Computed values

NaTi2Cd2C [P63/mmc] | r2SCAN | average volume per atom: 17.8 Å³ per atom
BaAu2O4 [I41/a] | r2SCAN+rVV10 | modulus of rigidity: 34 GPa | E-modulus: 91 GPa
NiFeO3 [R-3] | r2SCAN+U | heat of formation: -1.27 eV per atom
Cs3TiCl4F2 [I4/mmm] | PBE | average volume per atom: 32.5 Å³ per atom
CsKCd2F6 [R32] | r2SCAN+rVV10 | heat of formation: -2.74 eV per atom
EuBi2 [I41/amd] | r2SCAN | compression modulus: 41 GPa
K3Au4Te4 [P-6m2], no spin | r2SCAN+rVV10 | heat of formation: -0.55 eV per atom
Li2MgSnSe4 [I-4] | r2SCAN+rVV10 | average volume per atom: 25.4 Å³ per atom
Y2MgGeO6 [R3] | r2SCAN | average volume per atom: 11.0 Å³ per atom
cubic double perovskite Ba2YBiO6 | r2SCAN | average volume per atom: 15.9 Å³ per atom [expt.: volume = 15.73 Å³/atom (diffraction)]
Pm2Y2S3F2 [R-3m] | r2SCAN+rVV10 | average volume per atom: 19.4 Å³ per atom
Ir2Al2Si [P-3m1] | r2SCAN | heat of formation: -0.80 eV per atom